## hexagonal FeInO₃ [No. 194]
DFT (PBE) results
volume: 12 Å³ per atom
measured: volume 11.67 Å³/atom (296 K, diffraction)

## Ca2ZnGe [P21/m]
BEEF-vdW results
volume: 26 Å³ per atom

## Lu4 O11 Ta2 [No. 2]
DFT (PBE) results
volume: 13 Å³ per atom

## Ga1 Lu1 Pt1 [No. 62]
DFT (r2SCAN) results
volume: 19 Å³ per atom

## Al1 Ni2 [No. 164]
DFT (r2SCAN) results
volume: 11 Å³ per atom

## Cr5 K4 S3 Se7 [No. 8]
DFT (r2SCAN) results
volume: 23 Å³ per atom

## As1 F6 In1 [No. 166]
r2SCAN+U results
volume: 16 Å³ per atom

## Au1 P2 Rb5 [No. 166]
r2SCAN+rVV10 results
volume: 33 Å³ per atom